Na2BaSrBi2 in P-4m2; LDA (VWN); electron effective mass m* 0.12 m0
Au5Se in P-62m; DFT-r2SCAN; ρλ figure of merit for c-axis transport 14.90 10⁻¹⁶ Ω m²
InGaSTe2 in Cc; DFT-r2SCAN; unit-cell parameter a 12.62 Å; b lattice parameter 7.225 Å; c-axis lattice parameter 8.168 Å; density 4.906 g cm⁻³; average nearest-neighbor distance ⟨d_NN⟩ 2.436 Å; interaxial angle β in the conventional cell 120.9 degrees
Fr2Tl2I3Br in Pm, +1% uniaxial strain along [001]; DFT-HSE06; calculated band gap 3.76 eV
SnS in P3m1, +0.75% biaxial strain in the (0001) plane; r²SCAN+rVV10; E_strained − E_unstrained 0.596 meV atom⁻¹; average in-plane stress (σ_xx + σ_yy)/2 (tensile > 0) 0.472 GPa
Mg2SeCl2 in P-3m1; DFT (LDA); enthalpy of formation -1.84 eV atom⁻¹
ScZn2SbSO5 in P1; PBE0; calculated band gap 3.70 eV
Sr2PbGe3Sb3As in Cm; MACE-MPA-0 (machine-learned potential); mean atomic volume 30.1 Å³ per atom
CsBrCl in C2/m; B3PW91; calculated band gap 3.78 eV
InAl6Sb3As4 in C2/m; rSCAN; DOS near E_F (about ±0.4 eV) 0.337 states/eV per atom
Y2BiTe in R-3m; DFT-r2SCAN; mean atomic volume 30.5 Å³ per atom
Ta2W2Cu in I4/mmm; LAK; DOS near E_F (about ±0.2 eV) 0.591 states/eV per atom
TiIn in P4/mmm, on the lattice of MnIn; PBEsol+DMFT; largest local d moment surviving at long times in the paramagnet 0.246 μB; maximum short-time (τ = 0) d-shell moment 1.667 μB; quasiparticle mass enhancement 1.272
Na2LiFe3O6 in C2/m; MACE-MPA-0 (machine-learned potential); isotropic shear modulus μ (Hill approximation) 67.53 GPa; Young's modulus E in the Hill approximation 171.3 GPa; highest zone-center phonon frequency of the computed cell 498.5 1/cm; VRH Poisson's ratio 0.269; longitudinal wave velocity of the polycrystalline aggregate 7.244 km/s; transverse sound velocity v_t of the polycrystalline aggregate 4.076 km/s
KRbRuO2Cl4 in I-4m2; DFT (LDA); calculated band gap 1.39 eV
Sr4BaS5 in I4/mmm; DFT-PBEsol; electron effective mass m* 0.43 m0
YMn2Si2 in Fmmm; SevenNet-l3i5 (machine-learned potential); mean atomic volume 15.7 Å³ per atom
LiYPtSn in F-43m; PET-OMAD-S (machine-learned potential); mean atomic volume 18.5 Å³ per atom
BaSrZn2SiGa in P3m1, on the lattice of BaSrZn2SiSn; DFT-PBEsol; DOS near E_F (about ±0.2 eV) 0.692 states/eV per atom; orientationally averaged ρλ figure of merit 21.84 10⁻¹⁶ Ω m²; basal-plane resistivity scaling figure of merit (ρ_0λ) 18.27 10⁻¹⁶ Ω m²
PbBe3TeSSe2 in Cm; DFT-r2SCAN; electron effective mass m* 0.46 m0
As2SSe2 in R-3m, -0.75% biaxial strain in the (0001) plane; PBE0-1/3; calculated band gap 1.71 eV [experimental value: unstrained As2SSe2 (amorphous): optical gap = 1.94 eV]
AlSnSe3 in P-31m, on the lattice of InSnSe3; HSE12s; calculated E_g (direct) 1.316 eV
W2Al2S7O in Imm2; AM05 (remark: doubtful); DOS near E_F (about ±0.4 eV) 0.303 states/eV per atom
monoclinic Ga2S3, -1% uniaxial strain along [010]; DFT-HSE06; unit-cell parameter a 11.37 Å; b lattice parameter 6.433 Å; c-axis lattice parameter 7.085 Å; density 3.529 g cm⁻³; average nearest-neighbor distance ⟨d_NN⟩ 2.248 Å; minimum first-shell coordination distance d_min of Ga 2.202 Å [experimental value: Ga2S3 (Cc): a = 11.117, b = 6.404, c = 7.03 Å (powder, X-ray diffraction, on the paper's own axes); unstrained Ga2S3 (Cc): density = 3.65 g/cm³ (298 K)]
zircon-type ScVO4; DFT-PBEsol; mean atomic volume 11.6 Å³ per atom [experimental value: volume = 11.79 Å³/atom (296 K, diffraction)]
HfTaNbRu3 in P4mm; MACE-MPA-0 (machine-learned potential); isotropic shear modulus μ (Hill approximation) 44.09 GPa; Young's modulus E in the Hill approximation 122.2 GPa; C11 266.4 GPa; C12 128.0 GPa; C13 153.8 GPa; C33 210.2 GPa
Mg4PdTl in I422; DFT-r2SCAN (remark: without LO-TO splitting); highest optical phonon frequency at Γ 258 1/cm
Zn5SeTe4 in I-4m2; HISS; calculated E_g (direct) 2.459 eV
CaAg2 in Imma, -3% biaxial strain in the (010) plane; DFT (LDA); DOS near E_F (about ±0.2 eV) 0.378 states/eV per atom; E_strained − E_unstrained 19.85 meV atom⁻¹; average in-plane stress (σ_xx + σ_yy)/2 (tensile > 0) -5.123 GPa
CoB in P63/mmc, on the lattice of IrB; DFT-HSE06; DOS near E_F (about ±0.2 eV) 0.413 states/eV per atom; DOS spin polarization near E_F -47.25 %; maximum site-projected spin moment 1.702 μB
ScRhPt2 in P4/mmm, +2% uniaxial strain along [100], other dimensions held; DFT-HSE06; wavenumber of the lowest-lying optical phonon at the Brillouin zone centre (negative if imaginary) 116.0 1/cm
RbKSc2S4 in P-6m2; PET-OMAD-S (machine-learned potential); wavenumber of the lowest-lying optical phonon at the Brillouin zone centre (negative if imaginary) 59.16 1/cm